When trigonal MgGeNP in P3m1 (+2% uniaxial deformation along [11-20], cell otherwise fixed) is calculated with optB88-vdW, the hole mass (harmonic mean over directions) is 0.326 m_e.

When rhombohedral GaInO3 in R-3 ((0001) plane strained biaxially by +1%) is calculated with HSE06@PBE, the calculated band gap is 2.84 eV. Measurements on unstrained GaInO3 (β-Ga2O3 type, C2/m) find a band gap of 3.3 eV (approximate).

We ran PET-OMAD-S (machine-learned potential) on a two-dimensional (2D) nanosheet of carbon (in-plane uniaxial ε = +2%, ⊥ shortest lattice translation) and found that its lowest optical phonon at the zone centre (negative if imaginary) is 879.0 cm⁻¹.

When trigonal TiCu4Co3 in P3m1 is calculated with SevenNet-0 (machine-learned potential), the lowest optical phonon at the zone centre (negative if imaginary) is 27.46 cm⁻¹.

When orthorhombic MoWN2 in Pmm2 ((010) plane strained biaxially by +1%) is calculated with DFT (PBE), the longest distance from Mo to its first shell of neighbours is 2.247 Å and the strain normal to the (010) plane is -0.625 %.

We ran DFT (PBE) on HgCdSeTe in R3m (on the lattice of HgZnSeTe) and found that its mean distance to the nearest neighbour is 2.646 Å and its mean distance from the Cd site to its 4 nearest neighbours is 2.702 Å.

We ran DFT (PBE) on Mo2ZrN3 in P-6m2 and found that its volume is 10.7 Å³ per atom.

We ran PET-OMAD-S+D3(BJ) (machine-learned potential) on triclinic InAlGaP3 in P1 and found that its volume is 21.3 Å³ per atom.

When rhombohedral Sn4As3 in R-3m (+3.6% uniaxial deformation along [1-100], cell otherwise fixed) is calculated with PET-MAD-S 1.6 (machine-learned potential), the energy relative to the unstrained cell is 8.870 meV/atom and the uniaxial stress, positive in tension is 3.076 GPa.

We ran DFT (PBE) on monoclinic AlY2BN4 in Cm (at 7.5 gigapascals) and found that its hole mass (harmonic mean over directions) is 1.872 m_e.

When trigonal indium phosphate in P3_121 is calculated with DFT (PBEsol) (remark: doubtful), the hole mass (harmonic mean over directions) is 4.118 m_e.

When monoclinic Cu7InO4 in C2/m ((100) plane strained biaxially by -1%) is calculated with MACE-MPA-0 (machine-learned potential), the volume is 14.4 Å³ per atom.

When hexagonal lanthanum oxide in P-3m1 is calculated with revPBE (remark: without LO-TO splitting), the highest zone-center phonon is 419 cm⁻¹. When it is measured, the highest zone-centre phonon is 408 cm⁻¹ (single crystal, Raman spectroscopy).

When tetragonal SnNiCoSi in P4mm ((001) plane strained biaxially by -0.5%) is calculated with r2SCAN meta-GGA (remark: doubtful), the density of states within about 0.2 eV of the Fermi level is 0.519 states/eV per atom.

We ran MACE-MPA-0 (machine-learned potential) on tetragonal Ti2ZrPb3O9 in P4mm and found that its formation energy is -2.50 eV per atom.

We ran r2SCAN meta-GGA on monoclinic B6N5P in Cm (+2% (010) biaxial strain, out-of-plane dimension fixed) and found that its calculated band gap is 1.56 eV.